Crystal	Symmetry	Case	Theory	Result	measured
Al1 Dy2 Ge2	P4/mbm	-	DFT (PBE)	volume 21.2 Å³ per atom	volume = 21.14 Å³/atom (295 K, diffraction)
Cl4 Fe1 Rb1	Cmcm	-	r2SCAN+U+rVV10	density 2.91 g/cm³; energy above competing phases 61 meV/atom	-
As1 Be1 Na1	P-6m2	-	r2SCAN+rVV10	density 3.15 g/cm³; energy above competing phases 25 meV/atom; cohesive energy 3.19 eV/atom	As1 Be1 Na1 (Ni2In type, P63/mmc): density = 3.16 g/cm³ (directly measured density)
Na2ZrS3	C2/m	-	rev-vdW-DF2	magnetic moment 0.00 μB per atom	-
Ag2 Sn1 Te4 Tl2	Fmm2	-	HSE06 hybrid DFT	magnetic moment 0.00 μB per atom	-
B1 Rh3 Sc1	I4mm	spin-restricted	r2SCAN meta-GGA	density 8.81 g/cm³; cohesive energy 6.01 eV/atom; states at Fermi level 0.99 per eV per atom	-
monoclinic TiO	-	-	r2SCAN meta-GGA	density 4.95 g/cm³; energy above competing phases 55 meV/atom; cohesive energy 6.51 eV/atom; states at Fermi level 0.12 per eV per atom	density = 4.93 g/cm³ (α, monoclinic, theoretical density); TiO (phase not stated): cohesive energy = 1238.8 kJ/mol (atomisation enthalpy at 298 K)
Ag1 Al1 S2	R-3m	-	HSE06 hybrid DFT	calculated least direct gap 2.09 eV	Ag1 Al1 S2 (I-42d): band gap = 3.13 eV (single crystal, room-temperature gap)
Re1 Ta1 Te4	Pmma	-	DFT (PBE)	volume 28.8 Å³ per atom	-
AgInS2	Pna21	-	HSEsol	formation energy -0.55 eV per atom	-
Cr1 H8 Th1	Amm2	-	r2SCAN meta-GGA	energy above competing phases 49 meV/atom; states at Fermi level 0.05 per eV per atom	-
hollandite-type MnO2	-	-	HSE06 hybrid DFT	narrowing of the HSE06 gap on aligning the spins 0.08 eV; HSE06 gap with parallel spins 2.95 eV	-
B2 C6 Nb4 Ta3	P-3m1	-	r2SCAN meta-GGA	formation energy -0.68 eV per atom	-
Eu2 Nb1 O6 Sc1	C2/m	-	r2SCAN meta-GGA	magnetic moment 0.00 μB per atom	-
Li3CuF6	P21/c	-	r2SCAN meta-GGA	density 3.50 g/cm³; energy above competing phases 9 meV/atom; cohesive energy 3.98 eV/atom	-
As2 Ca1 Pd2	I4/mmm	-	r2SCAN meta-GGA	magnetic moment 0.00 μB per atom	-